Simulation summary

Ta2W2Mo (Fmm2, No. 42) / rev-vdW-DF2 / volume: 17 Å³ per atom
HgGa2S4 (mercury gallium sulfide) (Aem2, No. 39) / PBEsol / volume: 22 Å³ per atom [experimental value: HgGa2S4 (I-4): volume 22.21 Å³/atom (diffraction)]
Mo6PbSe4S4 (P-1, No. 2), +0.5% biaxial strain in the (001) plane / PET-OMat-S (machine-learned potential) / volume: 21 Å³ per atom
rocksalt strontium monoselenide (Fm-3m, No. 225) / SevenNet-l3i5+D3(BJ) (machine-learned potential) / volume: 30 Å³ per atom [experimental value: volume 30.23 Å³/atom (diffraction)]
Hf2Ni2Sn (P4/mbm), -0.5% uniaxial strain along [001] / PBE / volume: 17 Å³ per atom
PtFe (Pm-3m, No. 221) / PBE (remark: not the ground state) / volume: 14 Å³ per atom [experimental value: PtFe (P4/mmm): volume 13.70 Å³/atom (diffraction)]
PbGeO2 (Cm, No. 8) / LDA / volume: 16 Å³ per atom
SbGaN2 (P-4m2, No. 115) / PET-OMat-S (machine-learned potential) / volume: 15 Å³ per atom
monoclinic indium(II) selenide (C2/m, No. 12) / LDA / volume: 25 Å³ per atom
ZrPtSi2 (Pmn21) / PBE / volume: 16 Å³ per atom
Hg2Zn2S3Se (P3m1, No. 156) / r2SCAN / volume: 23 Å³ per atom
MgCd2ZnSe4 (Amm2, No. 38) / PBE+D3(BJ) / volume: 27 Å³ per atom
Cs2ZnBr4 (Pnma), +1% uniaxial strain along [010] / PET-MAD-S 1.6 (machine-learned potential) / volume: 39 Å³ per atom [experimental value: unstrained Cs2ZnBr4 (Pnma): volume 38.24 Å³/atom (diffraction)]
Ga3As2Sb (I-4m2) / AM05 / volume: 25 Å³ per atom
BeNi (Pm-3m, No. 221), -1.6% biaxial strain in the (001) plane / PBE / volume: 9 Å³ per atom
SrCaTiSnO6 (Pmmm, No. 47), at 10 GPa / PET-OMAD-S+D3(BJ) (machine-learned potential) / volume: 12 Å³ per atom
InGaAlAs3 (P3m1, No. 156), -4.5% biaxial strain in the (0001) plane / PBE / volume: 24 Å³ per atom
ThPt2Ge2 (I4/mmm, No. 139) / PET-OMat-S (machine-learned potential) / volume: 19 Å³ per atom
Sr2Pd4As2SbP (P4mm, No. 99), +1.6% biaxial strain in the (100) plane / PET-MAD-S 1.6 (machine-learned potential) / volume: 21 Å³ per atom
YScGaN3 (P3m1, No. 156) / PET-OMat-S (machine-learned potential) / volume: 12 Å³ per atom
InGaAlSb3 (P3m1, No. 156), -2% uniaxial strain along [1-100] / PBE / volume: 32 Å³ per atom
AlPb (R-3m, No. 166) / PBE / volume: 26 Å³ per atom
LuF3 (lutetium(III) fluoride) (P-3c1, No. 165), +1.2% uniaxial strain along [0001] / PBEsol / volume: 11 Å³ per atom
La2LuAlO6 (C2/m, No. 12), -1.6% uniaxial strain along [001] / MACE-MPA-0+D3(BJ) (machine-learned potential) / volume: 12 Å³ per atom
W3GeSi5 (Cm, No. 8), -1.5% uniaxial strain along [010] / PET-OMAD-S (machine-learned potential) / volume: 13 Å³ per atom
PbZnSSe (Pmm2, No. 25) / PBE / volume: 27 Å³ per atom
ordered Ga0.4Al0.6P (I-4m2, No. 119), at 1.5 GPa / PET-MAD-S 1.6 (machine-learned potential) / volume: 20 Å³ per atom
NiSb (nickel monoantimonide) (F-43m, No. 216) / rSCAN / volume: 23 Å³ per atom [experimental value: NiSb (P63/mmc): volume 17.22 Å³/atom (diffraction)]
MoP (molybdenum monophosphide) (P-6m2, No. 187) / LDA / volume: 14 Å³ per atom [experimental value: volume 14.35 Å³/atom (diffraction)]
InGaZnO4 (indium gallium zinc oxide) (R3m, No. 160), -0.75% biaxial strain in the (0001) plane / PBE+D3(BJ) / volume: 12 Å³ per atom
Ru4HfTaSi4 (P4/mmm, No. 123) / BLYP / volume: 16 Å³ per atom
Co2PtAl4 (Cm, No. 8) / r2SCAN / volume: 13 Å³ per atom